Calculated properties

Q: What does PBEsol give for Ag3AuCd2O8 (No. 2) (biaxially strained by -3.6% in the (010) plane)?
A: The electron effective mass is 1.05 m_e.

Task: estimate the GFN1-xTB (tight binding) result for InGa4P4Sb (No. 44) (biaxially strained by -2% in the (001) plane).
Answer: energy relative to the unstrained cell 6.047 meV/atom and mean in-plane stress, positive in tension -2.075 GPa

Q: What does r2SCAN+rVV10 give for LaV2Si2C (No. 123)?
A: The density of states within about 0.2 eV of the Fermi level is 0.579 states/eV per atom.

Q: What does PET-OMAD-S (machine-learned potential) give for Zn3Sb2 (No. 12)?
A: The formation energy is 0.03 eV/atom.
When Zn3Sb2 (phase not stated) is measured, the formation enthalpy is -30.5 kJ/mol (298 K).

Q: What does LDA+SOC give for Sc3Hf2TiIr6 (No. 65)?
A: The density of states within about 0.4 eV of the Fermi level is 0.590 states/eV per atom.

Task: estimate the PBEsol result for Ca2Al2O5 (No. 46) (4 GPa).
Answer: electron effective mass 0.46 m_e

Q: What does PBEsol give for ScMnAu2 (No. 123) (remark: not the ground state; without LO-TO splitting)?
A: The highest zone-center phonon is 217 cm-1.

Q: What does r2SCAN give for UGa3 (No. 221)?
A: The volume is 19.3 Å³/atom.
As measured, it has a volume of 19.16 Å³/atom (diffraction).

Task: estimate the RPA@r2SCAN result for Nb2Mn3Co (No. 166).
Answer: formation energy -0.17 eV/atom

Q: What does PBEsol give for Mn2FeCo4Ni5 (Pmm2) (+3% biaxial strain in the (001) plane, other dimensions held)?
A: The mean distance to the nearest neighbour is 2.475 Å, the shortest distance from Ni to its first shell of neighbours is 2.471 Å and the longest distance from Ni to its first shell of neighbours is 2.549 Å.

Q: What does HSE06 give for ZrNi4S4 (No. 121)?
A: The formation energy is -0.47 eV/atom.

Task: estimate the HSE06 result for KCO2H (No. 63) (ε_biax = +2% in the (100) plane, all other strains zero).
Answer: theoretical smallest direct gap 6.218 eV, median energy of the optical transitions 14.54 eV, energy relative to the unstrained cell 0.845 meV/atom and mean in-plane stress, positive in tension 0.755 GPa

Q: What does PBEsol give for BaTiS3 (No. 156)?
A: The lowest optical phonon at the zone centre (negative if imaginary) is 96.80 cm⁻¹.

Q: What does PBEsol give for HfZrMo2Si2 (No. 31)?
A: The density of states within about 0.4 eV of the Fermi level is 0.463 states/eV per atom, the shear modulus (Hill average) is 107.5 GPa, the Young's modulus (Hill average) is 272.6 GPa, the Poisson's ratio (Hill average) is 0.268, the longitudinal speed of sound in a polycrystal is 6.216 km/s and the transverse speed of sound in a polycrystal is 3.501 km/s.

Q: What does HSE06 give for NbSn2PtTe7Se (No. 6) (-0.75% [001] uniaxial strain)?
A: The theoretical band gap is 0.00 eV.

Task: estimate the HSE06 result for Pr2CuN3 (No. 71).
Answer: theoretical band gap 0.00 eV